Relaxed structures from a DFT study of interstitial Fe in LiTaO3 (R3c)

They can include metastable forms and reference structures, such as a clean host or a free molecule. Learned potentials proposed many of the starting structures, and made any amorphous part.

A periodic cell (FeLi38O114Ta38, charge +3, atomic moments summing to 4.8 μB), relaxed in r2SCAN:
191
Lattice="7.706 10.3812 4.6005 12.8434 -1.483 -4.6005 -5.1374 11.8642 -4.6005" pbc="T T T"
Li 7.709 10.367 -9.186
O 8.356 8.936 -7.523
O 6.157 10.531 -7.526
O 8.645 11.649 -7.527
Li 5.142 8.896 -6.916
Li 10.265 8.874 -6.882
Li 7.709 13.351 -6.891
Ta 10.274 5.925 -6.173
Ta 2.576 10.341 -6.225
Ta 7.741 10.394 -6.204
Ta 10.293 14.823 -6.191
O 1.892 11.903 -5.281
O 12.215 3.016 -5.227
O 9.269 4.61 -5.216
O 6.788 5.73 -5.223
O 11.933 5.707 -5.239
O 4.489 7.471 -5.215
O 9.643 7.464 -5.231
O 1.567 9.049 -5.239
O 6.714 9.065 -5.217
O 11.861 9.052 -5.234
O -0.916 10.167 -5.209
O 4.213 10.181 -5.24
O 9.374 10.17 -5.24
O 7.07 11.906 -5.231
O 12.197 11.897 -5.218
O 4.149 13.472 -5.244
O 9.275 13.503 -5.22
O 6.782 14.619 -5.228
O 11.949 14.599 -5.239
O 9.638 16.342 -5.222
O 11.836 17.958 -5.236
Li 10.278 2.962 -4.579
Li 2.561 7.412 -4.627
Li 7.731 7.406 -4.577
Li 12.848 7.402 -4.601
Li 5.158 11.844 -4.631
Li -0.02 11.855 -4.637
Li 7.706 16.308 -4.586
Li 12.833 16.319 -4.572
Li 10.273 11.859 -4.545
Ta 2.515 13.392 -4.11
Ta 10.29 -0.013 -3.877
Ta 12.837 4.445 -3.872
Ta 7.707 4.471 -3.868
Ta -0.021 8.836 -3.923
Ta 5.195 8.905 -3.936
Ta 10.274 8.891 -3.881
Ta 7.726 13.337 -3.913
Ta -2.574 13.366 -3.928
Ta 12.857 13.356 -3.871
Ta 10.268 17.775 -3.9
Ta 15.42 17.786 -3.873
O 3.225 6.014 -2.953
O 13.76 8.702 -2.952
O -1.528 12.002 -2.964
O 8.631 -0.221 -2.942
O 5.761 1.531 -2.936
O 10.924 1.528 -2.928
O 3.555 3.134 -2.94
O 8.707 3.132 -2.923
O 13.855 3.126 -2.925
O 11.191 4.247 -2.92
O 6.048 4.256 -2.93
O 8.347 5.999 -2.919
O 13.496 5.987 -2.944
O 1.009 7.565 -2.932
O 6.123 7.596 -2.915
O 11.282 7.573 -2.932
O -1.63 8.692 -2.918
O 8.627 8.689 -2.933
O 3.46 8.796 -2.932
O 0.755 10.396 -2.921
O 10.914 10.431 -2.929
O 16.054 10.428 -2.912
O 5.763 10.45 -2.935
O 3.463 11.988 -2.906
O 8.701 12.026 -2.924
O 13.866 12.025 -2.908
O 0.971 13.132 -2.924
O 6.025 13.143 -2.948
O 11.215 13.131 -2.928
O 16.344 13.121 -2.898
O 3.175 14.781 -2.906
O -1.92 14.863 -2.929
O 8.346 14.864 -2.924
O 13.504 14.876 -2.927
O 1.005 16.461 -2.935
O 6.143 16.466 -2.932
O 11.29 16.474 -2.933
O 16.428 16.466 -2.926
O 3.487 17.543 -2.932
O 8.625 17.571 -2.931
O 13.769 17.589 -2.921
O 10.919 19.319 -2.942
Li 7.697 1.468 -2.436
Li -0.027 5.923 -2.269
Li 5.156 5.941 -2.278
Li 10.268 5.944 -2.273
Li 15.412 5.92 -2.286
Li 7.723 10.365 -2.272
Li 12.836 10.39 -2.271
Li 0 14.841 -2.311
Li 10.291 14.826 -2.296
Li 15.426 14.83 -2.27
Li 5.117 14.855 -2.318
Li 7.711 19.264 -2.306
Fe 2.581 10.385 -2.215
Ta -0.014 2.963 -1.593
Ta 5.068 2.992 -1.644
Ta 10.287 2.975 -1.602
Ta 2.579 7.335 -1.605
Ta 7.706 7.429 -1.576
Ta 12.836 7.405 -1.585
Ta 17.999 7.407 -1.575
Ta 10.277 11.85 -1.583
Ta -0.087 11.892 -1.614
Ta 5.215 11.913 -1.61
Li 2.554 13.365 -1.58
Ta 2.562 16.317 -1.591
Ta 7.692 16.279 -1.613
Ta 12.849 16.32 -1.581
Ta 5.143 20.741 -1.572
Ta 15.408 11.874 -1.499
O 6.783 2.802 -0.673
O 1.951 9.007 -0.723
O 4.086 10.545 -0.719
O 1.704 11.691 -0.72
O 1.931 0.034 -0.623
O 4.143 1.646 -0.635
O 1.654 2.751 -0.63
O 4.482 4.503 -0.636
O 9.627 4.482 -0.621
O 1.583 6.096 -0.609
O 6.693 6.107 -0.628
O 11.833 6.085 -0.633
O 4.212 7.217 -0.633
O 9.347 7.208 -0.613
O 14.486 7.198 -0.635
O 12.201 8.943 -0.638
O 17.348 8.943 -0.632
O 7.063 8.973 -0.64
O 9.259 10.549 -0.621
O 14.416 10.526 -0.604
O 19.551 10.539 -0.629
O 11.919 11.647 -0.627
O 6.769 11.685 -0.603
O 17.07 11.662 -0.606
O 4.382 13.372 -0.644
O 9.637 13.404 -0.631
O 14.752 13.399 -0.595
O 1.621 14.893 -0.639
O 6.685 14.963 -0.645
O 11.839 15 -0.63
O 4.212 16.088 -0.64
O 9.344 16.108 -0.634
O 1.915 17.813 -0.612
O 7.061 17.826 -0.619
O 4.128 19.419 -0.628
O 1.655 20.54 -0.626
Li 7.705 4.497 0.015
Li 5.139 8.905 0.005
Li 10.279 8.897 0.027
Li 15.419 8.881 0.014
Li 12.831 13.347 0.003
Li 5.114 17.776 0.027
Li 2.571 4.442 0.054
Li 7.718 13.351 0.052
Li 2.585 13.367 0.471
Ta 5.143 5.933 0.716
Ta 10.276 5.928 0.708
Ta 7.715 10.359 0.742
Ta 12.828 10.366 0.723
Ta 5.132 14.835 0.71
Ta 10.244 14.839 0.671
Ta 2.575 10.383 0.765
O 3.493 5.717 1.676
O 10.914 7.446 1.684
O 5.781 7.459 1.673
O 8.703 9.043 1.688
O 13.838 9.043 1.665
O 3.564 9.054 1.656
O 6.045 10.171 1.661
O 11.183 10.153 1.676
O 8.348 11.91 1.672
O 6.143 13.503 1.662
O 8.632 14.631 1.671
O 5.769 16.352 1.662
Li 7.709 7.398 2.332
Li 10.257 11.84 2.3
Li 5.147 11.857 2.333

A periodic cell (FeLi38O114Ta38, charge +6, atomic moments summing to 3.7 μB), relaxed in r2SCAN with forces of up to 0.10 eV/Å left:
191
Lattice="7.706 10.3812 4.6005 12.8434 -1.483 -4.6005 -5.1374 11.8642 -4.6005" pbc="T T T"
Li 7.732 10.414 -9.155
O 8.363 8.948 -7.515
O 6.151 10.564 -7.514
O 8.647 11.67 -7.507
Li 5.144 8.896 -7.065
Li 10.258 8.901 -6.943
Li 7.715 13.378 -6.886
Ta 2.496 10.402 -6.226
Ta 7.745 10.427 -6.212
Ta 10.29 14.858 -6.167
Ta 10.297 5.926 -6.149
O 6.746 9.032 -5.269
O 4.227 10.235 -5.276
O 12.216 3.023 -5.195
O 9.275 4.616 -5.186
O 6.76 5.704 -5.191
O 11.951 5.716 -5.218
O 4.477 7.448 -5.242
O 9.622 7.454 -5.162
O 11.913 9.044 -5.201
O 1.58 9.075 -5.188
O -0.929 10.178 -5.216
O 9.361 10.15 -5.202
O 1.936 11.924 -5.206
O 7.075 11.904 -5.19
O 12.211 11.885 -5.203
O 4.142 13.533 -5.181
O 9.275 13.511 -5.21
O 6.78 14.634 -5.188
O 11.915 14.605 -5.204
O 9.622 16.366 -5.201
O 11.861 17.912 -5.164
Li 7.68 7.357 -4.742
Li 10.292 2.977 -4.551
Li 12.893 7.347 -4.562
Li 2.553 7.407 -4.646
Li 0.009 11.883 -4.62
Li 5.161 11.909 -4.635
Li 10.276 11.86 -4.591
Li 12.859 16.275 -4.551
Li 7.689 16.327 -4.54
Ta 5.131 8.952 -4.161
Ta 10.43 8.9 -3.978
Ta 7.697 4.367 -3.926
Ta 12.86 4.457 -3.851
Ta -0.053 8.944 -3.921
Ta 12.869 13.316 -3.885
Ta -2.55 13.388 -3.89
Ta 2.607 13.357 -3.876
Ta 7.763 13.384 -3.918
Ta 10.278 0.05 -3.833
Ta 10.228 17.779 -3.83
Ta 15.446 17.773 -3.834
O 8.619 -0.188 -2.912
O 5.775 1.534 -2.894
O 10.931 1.557 -2.891
O 3.575 3.133 -2.899
O 8.718 3.125 -2.9
O 13.867 3.133 -2.915
O 6.067 4.24 -2.907
O 11.215 4.253 -2.895
O 3.24 5.977 -2.87
O 8.34 5.973 -2.897
O 13.493 6.005 -2.918
O 1.024 7.61 -2.893
O 11.285 7.58 -2.901
O 6.21 7.689 -2.926
O -1.644 8.691 -2.889
O 3.609 8.662 -2.907
O 13.798 8.692 -2.908
O 0.644 10.438 -2.924
O 5.741 10.387 -2.916
O 10.894 10.405 -2.902
O 16.089 10.397 -2.91
O -1.555 12.027 -2.897
O 3.556 12.002 -2.864
O 13.858 12.001 -2.921
O 8.716 12.05 -2.91
O 6.071 13.127 -2.892
O 11.198 13.121 -2.895
O 16.326 13.118 -2.917
O 0.929 13.16 -2.904
O -1.913 14.899 -2.916
O 3.198 14.892 -2.902
O 8.338 14.893 -2.901
O 13.488 14.859 -2.911
O 0.97 16.51 -2.883
O 6.119 16.5 -2.891
O 11.261 16.464 -2.901
O 16.428 16.46 -2.884
O 3.463 17.588 -2.917
O 8.597 17.598 -2.888
O 13.774 17.573 -2.912
O 10.903 19.327 -2.913
O 8.623 8.802 -2.781
Li 5.169 5.929 -2.627
Li 2.542 10.338 -2.476
Li 7.674 10.499 -2.432
Li 7.72 1.479 -2.254
Li -0.028 5.916 -2.262
Li 10.308 5.925 -2.272
Li 15.431 14.807 -2.29
Li 5.136 14.874 -2.252
Li 7.661 19.272 -2.285
Li 15.379 5.919 -2.244
Li 12.835 10.384 -2.212
Li 0 14.847 -2.23
Li 10.266 14.847 -2.249
Ta 2.49 7.433 -1.669
Li 5.177 8.907 -1.736
Ta 0.01 11.919 -1.669
Ta 5.202 11.938 -1.657
Ta 5.167 2.939 -1.606
Ta 10.275 3.006 -1.558
Ta 7.698 7.248 -1.627
Ta 15.429 11.823 -1.579
Ta 10.281 11.909 -1.612
Ta 12.845 16.26 -1.611
Ta 5.098 20.767 -1.577
Ta -0.029 2.979 -1.545
Ta 12.843 7.388 -1.543
Ta 2.594 16.335 -1.544
Ta 7.696 16.3 -1.541
Ta 17.976 7.414 -1.35
O 9.23 10.466 -0.662
O 1.723 11.669 -0.651
O 1.941 0.054 -0.604
O 4.142 1.667 -0.6
O 1.64 2.742 -0.612
O 6.774 2.771 -0.585
O 4.444 4.539 -0.625
O 9.622 4.54 -0.625
O 1.628 6.13 -0.586
O 6.682 6.062 -0.584
O 11.821 6.105 -0.598
O 14.514 7.195 -0.627
O 9.3 7.282 -0.606
O 17.286 8.949 -0.567
O 1.974 8.969 -0.622
O 12.22 8.951 -0.617
O 14.397 10.548 -0.608
O 19.523 10.528 -0.624
O 6.786 11.618 -0.614
O 11.898 11.646 -0.607
O 17.067 11.658 -0.609
O 4.491 13.334 -0.584
O 9.622 13.369 -0.578
O 14.768 13.377 -0.609
O 1.552 15.005 -0.614
O 6.673 14.978 -0.616
O 11.822 14.993 -0.604
O 4.212 16.093 -0.593
O 9.336 16.098 -0.58
O 7.064 17.844 -0.583
O 1.924 17.876 -0.625
O 4.132 19.436 -0.606
O 1.67 20.6 -0.568
O 4.352 7.513 -0.503
O 6.721 8.875 -0.482
O 4.355 10.276 -0.504
Li 2.505 4.431 0.009
Li 10.319 8.866 0.019
Li 15.372 8.906 0.045
Li 12.815 13.345 0.005
Li 2.59 13.402 0.026
Li 7.741 4.421 0.078
Li 7.683 13.375 0.056
Li 5.14 17.782 0.051
Fe 5.135 8.893 0.486
Ta 5.085 5.795 0.676
Ta 7.827 10.42 0.664
Ta 12.802 10.391 0.712
Ta 2.469 10.466 0.657
Ta 10.262 5.94 0.751
Ta 5.137 14.819 0.752
Ta 10.265 14.82 0.751
O 5.736 7.56 1.635
O 3.678 9.039 1.63
O 5.987 10.086 1.633
O 3.485 5.773 1.703
O 10.898 7.484 1.677
O 8.667 9.048 1.696
O 13.824 9.061 1.69
O 11.172 10.177 1.678
O 8.332 11.874 1.701
O 6.155 13.492 1.689
O 8.622 14.607 1.706
O 5.771 16.347 1.715
Li 5.138 11.891 2.338
Li 7.732 7.404 2.351
Li 10.283 11.877 2.371

A periodic cell (FeLi38O114Ta38, charge +5, atomic moments summing to 2.9 μB), relaxed in r2SCAN:
191
Lattice="7.706 10.3812 4.6005 12.8434 -1.483 -4.6005 -5.1374 11.8642 -4.6005" pbc="T T T"
Li 7.717 10.386 -9.144
O 8.353 8.952 -7.528
O 6.16 10.553 -7.531
O 8.651 11.685 -7.512
Li 5.158 8.906 -6.932
Li 10.248 8.881 -6.891
Li 7.667 13.349 -6.864
Ta 10.299 5.909 -6.183
Ta 2.568 10.425 -6.172
Ta 7.752 10.424 -6.208
Ta 10.218 14.796 -6.147
Li 2.568 7.416 -5.252
O 11.909 14.639 -5.261
O 12.257 3.033 -5.244
O 9.303 4.593 -5.206
O 6.814 5.715 -5.217
O 11.974 5.72 -5.22
O 9.651 7.439 -5.211
O 4.519 7.463 -5.228
O 11.839 9.05 -5.236
O 1.553 9.083 -5.226
O 6.734 9.064 -5.228
O -0.941 10.199 -5.229
O 4.222 10.193 -5.225
O 9.372 10.155 -5.222
O 1.919 11.943 -5.217
O 7.074 11.912 -5.218
O 12.199 11.907 -5.231
O 4.134 13.507 -5.21
O 9.286 13.502 -5.209
O 6.801 14.597 -5.241
O 9.642 16.359 -5.19
O 11.837 17.969 -5.188
Li 10.232 2.901 -4.612
Li 7.747 7.389 -4.63
Li 12.79 7.429 -4.611
Li 0.002 11.914 -4.631
Li 5.126 11.872 -4.574
Li 7.696 16.302 -4.575
Li 12.857 16.313 -4.573
Li 10.271 11.853 -4.544
Ta 5.239 8.93 -3.973
Ta -0.079 8.972 -3.973
Ta 10.273 -0.006 -3.887
Ta 7.741 4.444 -3.877
Ta 12.759 4.355 -3.939
Ta 10.314 8.867 -3.914
Ta 7.669 13.34 -3.851
Ta -2.561 13.398 -3.914
Ta 2.555 13.38 -3.877
Ta 12.838 13.354 -3.889
Ta 10.274 17.797 -3.791
Ta 15.437 17.77 -3.849
O 10.915 1.547 -2.956
O 3.31 5.943 -2.967
O 13.82 5.924 -3.023
O 0.922 7.511 -2.967
O 11.353 7.529 -2.969
O 3.474 8.795 -2.966
O 13.865 12.022 -2.957
O -1.921 14.967 -2.969
O 3.478 17.576 -2.957
O 8.627 -0.212 -2.933
O 5.788 1.543 -2.895
O 3.584 3.129 -2.926
O 8.736 3.122 -2.922
O 13.859 3.142 -2.937
O 6.084 4.231 -2.916
O 11.233 4.284 -2.89
O 8.347 5.986 -2.912
O 6.114 7.593 -2.912
O -1.652 8.681 -2.925
O 8.64 8.693 -2.935
O 13.771 8.675 -2.936
O 0.641 10.4 -2.913
O 5.775 10.438 -2.926
O 10.93 10.394 -2.912
O 16.072 10.377 -2.89
O -1.573 12.037 -2.934
O 8.714 12.021 -2.93
O 3.569 12.053 -2.916
O 0.919 13.136 -2.909
O 6.045 13.142 -2.895
O 11.196 13.119 -2.93
O 16.316 13.118 -2.923
O 3.202 14.905 -2.925
O 8.336 14.879 -2.928
O 13.482 14.883 -2.935
O 0.95 16.486 -2.89
O 6.147 16.477 -2.934
O 11.262 16.474 -2.862
O 16.422 16.462 -2.894
O 8.636 17.605 -2.861
O 13.771 17.578 -2.927
O 10.926 19.314 -2.862
Li -0.094 5.865 -2.423
Li 5.242 5.884 -2.422
Li 2.556 10.497 -2.423
Li 7.717 1.493 -2.275
Li 7.704 10.414 -2.292
Li 12.863 10.415 -2.264
Li 5.123 14.836 -2.279
Li 10.27 14.808 -2.332
Li 15.415 14.816 -2.276
Li 7.688 19.296 -2.332
Li 10.293 5.935 -2.24
Li -0.012 14.844 -2.239
Ta 2.568 7.417 -2.09
Li 15.412 5.934 -1.719
Ta 0.021 2.896 -1.641
Ta 10.269 2.939 -1.564
Ta 5.146 3 -1.583
Ta 7.757 7.469 -1.642
Ta 10.288 11.804 -1.608
Ta -0.072 11.883 -1.641
Ta 5.105 11.856 -1.582
Ta 15.391 11.882 -1.562
Ta 2.595 16.324 -1.562
Ta 7.669 16.291 -1.572
Ta 12.881 16.294 -1.571
Ta 5.078 20.782 -1.608
Ta 18.04 7.385 -1.546
Ta 12.841 7.483 -1.547
O 11.859 6.096 -0.661
O 17.33 8.929 -0.66
O 1.932 0.074 -0.621
O 4.144 1.675 -0.612
O 1.655 2.764 -0.634
O 6.783 2.793 -0.606
O 4.473 4.545 -0.62
O 9.656 4.499 -0.639
O 6.656 6.137 -0.644
O 9.348 7.21 -0.633
O 14.482 7.201 -0.589
O 12.186 8.936 -0.606
O 7.055 8.952 -0.636
O 4.105 10.502 -0.618
O 9.245 10.536 -0.621
O 14.377 10.541 -0.639
O 19.55 10.545 -0.631
O 1.633 11.594 -0.645
O 11.916 11.647 -0.619
O 17.05 11.636 -0.638
O 6.753 11.652 -0.611
O 4.464 13.377 -0.605
O 9.619 13.366 -0.628
O 14.767 13.396 -0.61
O 1.551 15.011 -0.639
O 6.681 14.971 -0.615
O 11.853 14.978 -0.623
O 4.217 16.107 -0.609
O 9.34 16.084 -0.627
O 7.044 17.841 -0.625
O 1.94 17.872 -0.639
O 4.128 19.452 -0.617
O 1.644 20.573 -0.606
O 1.744 6.201 -0.532
O 4.034 7.309 -0.531
O 1.929 8.738 -0.532
Li 2.584 4.397 -0.012
Li 7.791 4.439 0.009
Li 5.176 8.938 -0.01
Li 15.407 8.912 0.028
Li 7.664 13.324 -0.031
Li 2.535 13.424 0.008
Li 12.854 13.354 0.027
Li 5.136 17.785 0.026
Li 10.264 8.906 0.056
Fe 2.569 7.415 0.613
Ta 10.25 14.727 0.628
Ta 5.262 5.907 0.661
Ta 10.281 5.934 0.712
Ta 7.658 10.364 0.687
Ta 2.529 10.501 0.661
Ta 5.116 14.803 0.723
Ta 12.853 10.418 0.751
O 3.372 6.043 1.578
O 3.356 8.799 1.578
O 5.98 10.133 1.632
O 5.763 7.465 1.666
O 10.898 7.475 1.669
O 8.673 9.067 1.69
O 13.854 9.072 1.674
O 11.189 10.175 1.673
O 8.343 11.9 1.667
O 6.146 13.508 1.691
O 8.655 14.638 1.69
O 5.759 16.345 1.685
Li 7.724 7.382 2.337
Li 10.304 11.851 2.31
Li 5.13 11.848 2.364

A periodic cell (FeLi38O114Ta38, charge -2), relaxed in r2SCAN with forces of up to 0.11 eV/Å left:
191
Lattice="7.706 10.3812 4.6005 12.8434 -1.483 -4.6005 -5.1374 11.8642 -4.6005" pbc="T T T"
Li 7.721 10.383 -9.164
O 8.353 8.944 -7.529
O 6.14 10.538 -7.528
O 8.625 11.66 -7.535
Li 5.139 8.908 -6.852
Li 10.28 8.914 -6.883
Li 7.698 13.323 -6.834
Ta 10.27 5.948 -6.197
Ta 2.573 10.365 -6.169
Ta 7.697 10.379 -6.181
Ta 10.233 14.864 -6.222
O 12.13 2.979 -5.2
O 9.286 4.606 -5.233
O 6.796 5.732 -5.224
O 11.91 5.764 -5.219
O 4.491 7.447 -5.203
O 9.62 7.473 -5.23
O 1.575 9.045 -5.198
O 6.699 9.059 -5.242
O 11.839 9.056 -5.231
O -0.908 10.16 -5.207
O 4.217 10.163 -5.205
O 9.356 10.196 -5.236
O 1.922 11.899 -5.217
O 7.049 11.902 -5.216
O 12.21 11.882 -5.191
O 4.141 13.495 -5.219
O 9.242 13.478 -5.179
O 6.784 14.619 -5.194
O 9.594 16.377 -5.178
O 11.845 17.984 -5.185
O 11.889 14.566 -5.124
Li 7.698 7.43 -4.557
Li 5.147 11.863 -4.559
Li 10.279 11.883 -4.574
Li 7.695 16.314 -4.551
Li 12.805 16.28 -4.637
Li 10.262 2.956 -4.538
Li 12.838 7.435 -4.535
Li -0.005 11.849 -4.546
Li 2.574 7.445 -4.416
Ta 10.264 -0.007 -3.889
Ta 7.738 4.45 -3.889
Ta 12.853 4.494 -3.939
Ta 10.264 8.914 -3.889
Ta 2.598 13.333 -3.878
Ta 7.744 13.339 -3.884
Ta -2.566 13.395 -3.87
Ta 12.829 13.374 -3.893
Ta 10.266 17.786 -3.875
Ta 15.409 17.801 -3.893
Ta 0.047 8.858 -3.827
Ta 5.126 8.879 -3.848
O 6.078 4.223 -2.966
O 6.208 7.558 -2.983
O 1.038 16.516 -2.964
O 8.623 -0.222 -2.917
O 5.814 1.525 -2.946
O 10.909 1.513 -2.909
O 13.806 3.037 -2.935
O 8.718 3.121 -2.923
O 3.541 3.15 -2.868
O 11.209 4.232 -2.864
O 8.392 5.977 -2.931
O 13.345 6.09 -2.909
O 1.052 7.59 -2.861
O 11.232 7.625 -2.884
O 3.519 8.643 -2.883
O -1.644 8.697 -2.917
O 8.626 8.716 -2.936
O 13.762 8.727 -2.907
O 0.663 10.421 -2.912
O 5.791 10.413 -2.907
O 10.927 10.446 -2.928
O 16.071 10.436 -2.927
O -1.556 12.026 -2.937
O 3.575 11.995 -2.921
O 8.702 12.003 -2.892
O 13.859 12.015 -2.916
O 0.935 13.141 -2.919
O 6.058 13.131 -2.919
O 11.207 13.126 -2.884
O 16.334 13.146 -2.92
O 3.221 14.87 -2.92
O 8.357 14.875 -2.898
O 13.508 14.879 -2.905
O 6.152 16.48 -2.909
O 11.279 16.473 -2.91
O 16.407 16.473 -2.924
O 3.511 17.615 -2.899
O 8.625 17.608 -2.893
O 13.764 17.603 -2.91
O 10.918 19.326 -2.907
O 3.212 5.896 -2.825
O -1.894 14.828 -2.84
Li 7.745 1.468 -2.258
Li 0.037 5.939 -2.34
Li 5.207 5.929 -2.331
Li 10.303 5.924 -2.307
Li 2.584 10.313 -2.266
Li 12.847 10.398 -2.272
Li 5.132 14.833 -2.271
Li 10.287 14.82 -2.313
Li 15.415 14.824 -2.265
Li 0.011 14.888 -2.274
Li 15.322 6.026 -2.23
Li 7.704 10.37 -2.247
Li 7.701 19.282 -2.222
Ta 5.2 2.914 -1.607
Ta -0.059 2.973 -1.584
Ta 10.302 2.986 -1.58
Ta 7.721 7.405 -1.581
Ta 12.833 7.428 -1.569
Ta 17.986 7.395 -1.601
Ta 10.288 11.846 -1.58
Ta -0.004 11.872 -1.592
Ta 5.156 11.871 -1.586
Ta 15.397 11.855 -1.595
Ta 2.495 16.332 -1.64
Ta 7.7 16.318 -1.581
Ta 12.864 16.327 -1.593
Ta 5.16 20.762 -1.547
Ta 2.673 7.304 -1.372
Li 2.666 4.271 -1.234
O 1.413 5.865 -0.855
O 4.542 7.373 -0.823
O 1.635 2.722 -0.666
O 4.602 4.489 -0.7
O 1.937 0.036 -0.604
O 4.152 1.656 -0.609
O 6.827 2.737 -0.632
O 9.625 4.49 -0.59
O 6.763 6.081 -0.64
O 11.854 6.109 -0.586
O 9.379 7.216 -0.619
O 14.489 7.227 -0.606
O 1.949 8.89 -0.561
O 17.343 8.947 -0.628
O 7.103 8.953 -0.636
O 12.164 8.988 -0.615
O 9.295 10.535 -0.599
O 14.414 10.53 -0.615
O 19.543 10.518 -0.627
O 4.138 10.552 -0.611
O 1.646 11.642 -0.623
O 6.794 11.65 -0.619
O 11.929 11.676 -0.599
O 17.058 11.651 -0.622
O 4.491 13.393 -0.624
O 9.624 13.392 -0.634
O 14.791 13.4 -0.631
O 1.554 14.989 -0.633
O 6.714 14.991 -0.617
O 11.86 14.98 -0.626
O 4.196 16.099 -0.636
O 9.366 16.132 -0.605
O 7.073 17.833 -0.589
O 1.905 17.851 -0.62
O 4.138 19.43 -0.611
O 1.657 20.559 -0.626
Li 15.43 8.892 0.039
Li 5.226 8.975 0.014
Li 2.556 13.347 0.029
Li 7.699 13.338 0.047
Li 12.883 13.347 0.021
Li 5.129 17.79 0.019
Li 7.677 4.456 0.051
Li 10.269 8.896 0.062
Ta 5.033 6.025 0.589
Ta 10.281 14.831 0.645
Fe 2.393 5.593 0.749
Ta 10.274 5.943 0.723
Ta 2.567 10.386 0.717
Ta 7.724 10.376 0.735
Ta 12.836 10.353 0.715
Ta 5.103 14.865 0.688
O 5.769 7.519 1.643
O 10.93 7.468 1.689
O 13.84 9.049 1.695
O 3.551 9.078 1.715
O 8.718 9.052 1.69
O 6.061 10.191 1.672
O 11.203 10.186 1.704
O 8.347 11.907 1.673
O 6.137 13.518 1.66
O 8.658 14.586 1.673
O 5.787 16.372 1.667
O 3.739 5.744 2.016
Li 7.685 7.421 2.311
Li 10.244 11.849 2.343
Li 5.131 11.861 2.328
